First-principles data

Crystal; Symmetry; Method; Remark; Maximum zone-center phonon frequency (no LO-TO splitting) [1/cm]; experiment
CuAu-ordered InCuS2; P-4m2; PBEsol; without LO-TO splitting; 304; InCuS2 (I-42d): highest zone-centre phonon 328 cm⁻¹ (infrared spectroscopy)
Pt3Mo; Pmmm; PET-OMat-S (machine-learned potential); without LO-TO splitting; 191; -